{"compound": "MgMn₃SeTe₃", "space_group": "C2, no. 5", "system": "fixed MgMn₃STe₃ cell", "method": "HISS", "remark": "doubtful", "net magnetic moment [μB per atom]": 0.00}
{"compound": "Ca5VO6", "space_group": "C2/m", "system": "-1% uniaxial strain along [010]", "method": "MVS", "remark": "not the ground state", "net magnetic moment [μB per atom]": 0.25}
{"compound": "Mn2CoGe", "space_group": "F-43m", "system": "-2% biaxial strain in the (001) plane", "method": "r2SCAN", "remark": "doubtful: the run may have ended in a false, metastable or unconverged electronic or spin state", "net magnetic moment [μB per atom]": 2.22, "lab value": "unstrained Mn2CoGe (F-43m): saturation moment per atom 0.7475 μB (polycrystal, 5 K, SQUID)"}
{"compound": "manganese ditelluride", "space_group": "P-3m1, no. 164", "method": "HSE06", "net magnetic moment [μB per atom]": 1.05}
{"compound": "CaLaPrZn", "space_group": "I4/mmm, no. 139", "method": "PBEsol+SOC", "net magnetic moment [μB per atom]": 0.68}
{"compound": "Rb2VCl3F", "space_group": "Immm", "system": "+0.8% uniaxial strain along [001]", "method": "HSE06", "remark": "not the ground state", "net magnetic moment [μB per atom]": 0.43}
{"compound": "MnVCo6Ga4", "space_group": "C2/m", "method": "GAM", "remark": "doubtful", "net magnetic moment [μB per atom]": 0.57}
{"compound": "Co₂Pt", "space_group": "P-3m1, no. 164", "method": "HSE06", "remark": "doubtful: the run may have ended in a false, metastable or unconverged electronic or spin state", "net magnetic moment [μB per atom]": 1.42}
{"compound": "Sr₂Fe₃O₅", "space_group": "Cmmm, no. 65", "system": "fixed Sr₂Cu₃O₅ cell", "method": "r2SCAN", "net magnetic moment [μB per atom]": 1.09}
{"compound": "MnMg₃Se₄", "space_group": "P-42m, no. 111", "method": "PBEsol", "net magnetic moment [μB per atom]": 0.00}
{"compound": "Zr2VMn", "space_group": "R-3m", "system": "on the lattice of Zr2VW", "method": "v2-sregTM", "net magnetic moment [μB per atom]": 0.01}
{"compound": "CoFBr", "space_group": "P2₁/m, no. 11", "system": "fixed CoFCl cell", "method": "HISS", "net magnetic moment [μB per atom]": 1.00}
{"compound": "GdCuMnGe₂", "space_group": "I-4m2, no. 119", "system": "ε_biax = -3.6% in the (100) plane, all other strains zero", "method": "PBEsol", "net magnetic moment [μB per atom]": 2.00}
{"compound": "Co₂PtNi₂", "space_group": "C2/m, no. 12", "method": "r2SCAN", "net magnetic moment [μB per atom]": 1.16}
{"compound": "Fe2Mn3Ni", "space_group": "C2/m", "method": "rVV10", "remark": "not the ground state; doubtful", "net magnetic moment [μB per atom]": 0.29}
{"compound": "YTi₂Mn₃", "space_group": "P4/mmm, no. 123", "method": "LDA", "net magnetic moment [μB per atom]": 0.54}
{"compound": "Cu2WBr6", "space_group": "R-3", "method": "HSEsol", "net magnetic moment [μB per atom]": 0.22}
{"compound": "MnRhPtAl", "space_group": "F-43m, no. 216", "method": "rSCAN", "net magnetic moment [μB per atom]": 1.23}
{"compound": "ZrVP", "space_group": "P-62m, no. 189", "method": "HSE06", "net magnetic moment [μB per atom]": 0.48}
{"compound": "Nb₃FeRh₂", "space_group": "P4/mmm, no. 123", "method": "WC", "net magnetic moment [μB per atom]": 0.00}
{"compound": "CrFe₂GaC", "space_group": "P4/mmm, no. 123", "method": "HSE06", "net magnetic moment [μB per atom]": 1.70}
{"compound": "Nb2Co3Ni3", "space_group": "C222", "method": "r2SCAN", "net magnetic moment [μB per atom]": 0.35}
{"compound": "Ag2CoAl3", "space_group": "P4/mmm", "method": "r²SCAN+rVV10", "net magnetic moment [μB per atom]": 0.13}
{"compound": "SrCo2O3", "space_group": "Cmmm", "method": "PBEsol+SOC", "remark": "doubtful", "net magnetic moment [μB per atom]": 0.59}